TiAgZnGa in P4mm; HISS; near-Fermi-level density of states (DOS, window half-width ≈ 0.2 eV) 0.309 states/eV per atom; average Fermi velocity 7.221 10⁵ m/s
cubic TiOsCoGa in F-43m, no. 216; vdW-DF3-opt2; near-Fermi-level density of states (DOS, window half-width ≈ 0.2 eV) 0.259 states/eV per atom; average Fermi velocity 2.146 10⁵ m/s; VRH shear modulus G 104.5 GPa; aggregate Young's modulus Y (VRH) 271.8 GPa; second-order elastic constant C11 344.5 GPa; second-order elastic constant C12 167.3 GPa
half-Heusler CoNbSb in F-43m, on the lattice of CoZnSb; PBEsol+SOC; near-Fermi-level density of states (DOS, window half-width ≈ 0.2 eV) 1.451 states/eV per atom; maximum atom-resolved spin moment 0.001 μ_B
orthorhombic Au3Ga2B in Pmm2, no. 25, same cell size and shape as Ir3Ga2B; DFT (r2SCAN); near-Fermi-level density of states (DOS, window half-width ≈ 0.2 eV) 0.261 states/eV per atom; direction-averaged ωp 6.118 eV; ρ0λ averaged over transport directions 11.99 10⁻¹⁶ Ω m²
gamma′-Co4N, biaxial ε∥ = -3%, (111) plane; r2SCAN+SOC; near-Fermi-level density of states (DOS, window half-width ≈ 0.2 eV) 0.777 states/eV per atom; maximum atom-resolved spin moment 2.077 μ_B; highest atom-resolved orbital moment mL in absolute value 0.075 μ_B; vs expt.: Co4N (Pm-3m): ordered moment 1.75 μB (film, for Co, 17 K, polarised neutron reflectivity at 0.5 T)
hexagonal Hf3ZrC4 in P-6m2, no. 187; WC; near-Fermi-level density of states (DOS, window half-width ≈ 0.2 eV) 0.149 states/eV per atom
orthorhombic MgAlB4 in Immm, no. 71; hybrid DFT (HSE06); near-Fermi-level density of states (DOS, window half-width ≈ 0.2 eV) 0.092 states/eV per atom
NaCl-type ZnSe; DFT (PBEsol); near-Fermi-level density of states (DOS, window half-width ≈ 0.2 eV) 0.346 states/eV per atom; average Fermi velocity 5.021 10⁵ m/s; energy relative to zinc blende 256.8 meV atom⁻¹
cubic Zr4BN3 in Pm-3m, no. 221; SCAN; near-Fermi-level density of states (DOS, window half-width ≈ 0.2 eV) 0.310 states/eV per atom
monoclinic ScMo5 in C2/m, no. 12, biaxial ε∥ = +0.75%, (001) plane; hybrid DFT (HSE06); near-Fermi-level density of states (DOS, window half-width ≈ 0.2 eV) 0.552 states/eV per atom; elastic strain energy 2.389 meV atom⁻¹; average in-plane stress (tensile positive) 3.076 GPa
hexagonal HfTiB4 in P6/mmm, no. 191; DFT (PBEsol); near-Fermi-level density of states (DOS, window half-width ≈ 0.2 eV) 0.125 states/eV per atom; VRH shear modulus G 262.2 GPa; aggregate Young's modulus Y (VRH) 591.1 GPa; second-order elastic constant C11 648.2 GPa; second-order elastic constant C12 62.24 GPa; second-order elastic constant C13 124.0 GPa
hexagonal ZrPdSi in P-62m, no. 189; DFT (PBEsol); near-Fermi-level density of states (DOS, window half-width ≈ 0.2 eV) 0.436 states/eV per atom; VRH shear modulus G 82.40 GPa; aggregate Young's modulus Y (VRH) 213.6 GPa; second-order elastic constant C11 263.8 GPa; second-order elastic constant C12 120.5 GPa; second-order elastic constant C13 137.5 GPa
Sn2S2SeTe in P3m1, on the lattice of Ti2S2SeTe; r2SCAN+rVV10; near-Fermi-level density of states (DOS, window half-width ≈ 0.2 eV) 0.304 states/eV per atom
orthorhombic Ta2WMoN4 in Pmm2, no. 25; DFT (r2SCAN); near-Fermi-level density of states (DOS, window half-width ≈ 0.2 eV) 0.387 states/eV per atom
monoclinic ZrTiTe4 in P2/m, no. 10, -1% [001] uniaxial strain; r2SCAN+D3(BJ) (remark: doubtful); near-Fermi-level density of states (DOS, window half-width ≈ 0.2 eV) 0.301 states/eV per atom
hexagonal WB4 in P63/mmc, no. 194; hybrid DFT (HSE06); near-Fermi-level density of states (DOS, window half-width ≈ 0.2 eV) 0.086 states/eV per atom
hexagonal Cd4Pd2GaAl in P-6m2, no. 187, same cell size and shape as Mg4Pd2GaAl; DFT (r2SCAN); near-Fermi-level density of states (DOS, window half-width ≈ 0.2 eV) 0.213 states/eV per atom
cubic Y2Pt6B in Fm-3m, no. 225, same cell size and shape as Y2Ni6B; hybrid DFT (HSE06); near-Fermi-level density of states (DOS, window half-width ≈ 0.2 eV) 0.600 states/eV per atom
orthorhombic InAuSb2 in Cmmm, no. 65; DFT (r2SCAN); near-Fermi-level density of states (DOS, window half-width ≈ 0.2 eV) 0.517 states/eV per atom; direction-averaged ωp 6.795 eV; ρ0λ averaged over transport directions 10.66 10⁻¹⁶ Ω m²
rock-salt TaC in Fm-3m, -1.5% biaxial strain in the (110) plane, other dimensions held; SCAN; near-Fermi-level density of states (DOS, window half-width ≈ 0.2 eV) 0.290 states/eV per atom; average Fermi velocity 10.13 10⁵ m/s
tetragonal Mo2IrZn in P4/mmm, no. 123; DFT (LDA); near-Fermi-level density of states (DOS, window half-width ≈ 0.2 eV) 0.882 states/eV per atom; average Fermi velocity 3.752 10⁵ m/s
La2GaSi2Ge in P-6m2; DFT (r2SCAN); near-Fermi-level density of states (DOS, window half-width ≈ 0.2 eV) 0.608 states/eV per atom; direction-averaged ωp 4.587 eV; Drude ħω_p (ab-plane component) 5.016 eV; Drude plasma frequency for light polarized along c 3.578 eV; ρ0λ averaged over transport directions 13.53 10⁻¹⁶ Ω m²; bulk resistivity × MFP, basal plane 11.84 10⁻¹⁶ Ω m²
tetragonal MoPt3Zn2 in P4/mmm, no. 123; DFT (LDA); near-Fermi-level density of states (DOS, window half-width ≈ 0.2 eV) 0.460 states/eV per atom
tetragonal ZrRuAg2 in P4/mmm, no. 123; r2SCAN+SOC; near-Fermi-level density of states (DOS, window half-width ≈ 0.2 eV) 0.141 states/eV per atom
LaZr2Ir2 in I4/mmm, on the lattice of LaTa2Ir2; WC; near-Fermi-level density of states (DOS, window half-width ≈ 0.2 eV) 0.661 states/eV per atom
tetragonal Ti3Pd in I4/mmm, no. 139; HISS; near-Fermi-level density of states (DOS, window half-width ≈ 0.2 eV) 1.010 states/eV per atom; average Fermi velocity 2.763 10⁵ m/s
CoGe2 in Fm-3m; optB88-vdW; near-Fermi-level density of states (DOS, window half-width ≈ 0.2 eV) 0.494 states/eV per atom; average Fermi velocity 5.816 10⁵ m/s
orthorhombic CaLaIn4 in Imm2, no. 44, -2% [100] uniaxial strain; rVV10; near-Fermi-level density of states (DOS, window half-width ≈ 0.2 eV) 0.561 states/eV per atom
hexagonal LaCu2Ga3 in P6/mmm, no. 191; DFT (PBEsol); near-Fermi-level density of states (DOS, window half-width ≈ 0.2 eV) 0.308 states/eV per atom; VRH shear modulus G 50.52 GPa; aggregate Young's modulus Y (VRH) 129.6 GPa; second-order elastic constant C11 148.9 GPa; second-order elastic constant C12 73.98 GPa; second-order elastic constant C13 67.13 GPa
orthorhombic V3C2N in Immm, no. 71, +1.5% biaxial strain in (001), no Poisson relaxation; DFT (r2SCAN); near-Fermi-level density of states (DOS, window half-width ≈ 0.2 eV) 0.642 states/eV per atom; elastic strain energy 9.354 meV atom⁻¹; average in-plane stress (tensile positive) 10.99 GPa
trigonal MgYSiGe2 in P3m1, no. 156; hybrid DFT (HSE06); near-Fermi-level density of states (DOS, window half-width ≈ 0.2 eV) 0.255 states/eV per atom; second-order elastic constant C11 75.01 GPa; second-order elastic constant C12 88.12 GPa; second-order elastic constant C13 40.48 GPa; second-order elastic constant C33 109.2 GPa; second-order elastic constant C44 40.62 GPa
cubic YTiInGa in F-43m, no. 216; PBEsol+SOC (remark: not the ground state); near-Fermi-level density of states (DOS, window half-width ≈ 0.2 eV) 1.157 states/eV per atom; maximum atom-resolved spin moment 0.781 μ_B; highest atom-resolved orbital moment mL in absolute value 0.043 μ_B